{"formula": "Bi2ZnB2O7", "sg": "No. 32", "experiment": "a = 10.823, b = 11.016, c = 4.884 Å (293 K, diffraction, on the paper's own axes)", "xc": "PBE+D3", "unit cell dimension a [Å]": 10.861, "length of lattice vector b [Å]": 11.000, "c-axis length [Å]": 4.923}
{"formula": "B2 CoAl", "sg": "No. 221", "experiment": "a = 2.88 Å (β, B2, CsCl type, phase in Co-Al-W alloys)", "xc": "PBE+D3", "unit cell dimension a [Å]": 2.819}
{"formula": "cubic PbF2", "experiment": "a = 5.93 Å (CaF2 type (C1), phase stable above 200 C)", "xc": "vdW-DF3-opt2", "unit cell dimension a [Å]": 5.937}
{"formula": "RbAuCl4", "sg": "No. 15", "experiment": "b = 5.902 Å (crystal structure determination, on the paper's own axes)", "xc": "r²SCAN", "unit cell dimension a [Å]": 12.410, "length of lattice vector b [Å]": 5.896, "c-axis length [Å]": 9.958, "unit-cell angle β [deg]": 101.34}
{"formula": "EuCd2P2", "sg": "P-3m1", "experiment": "a = 4.325, c = 7.177 Å (trigonal CaAl2Si2-type, 298 K, XRD)", "xc": "GGA-PBEsol", "unit cell dimension a [Å]": 4.281, "c-axis length [Å]": 6.928}
{"formula": "spinel CdIn2S4", "experiment": "a = 10.854 Å (powder X-ray diffraction)", "xc": "vdW-DF3-opt2", "unit cell dimension a [Å]": 10.922}
{"formula": "ZrSeS", "sg": "No. 156", "xc": "BEEF-vdW", "unit cell dimension a [Å]": 3.754, "c-axis length [Å]": 6.489}
{"formula": "Cs2In2(Te4O10)(TeO3)2", "sg": "No. 2", "xc": "HSE06+D3", "unit cell dimension a [Å]": 5.780, "length of lattice vector b [Å]": 7.699, "c-axis length [Å]": 11.189, "unit-cell parameter α [deg]": 79.19, "unit-cell angle β [deg]": 89.48, "angle between the a and b axes [deg]": 69.41}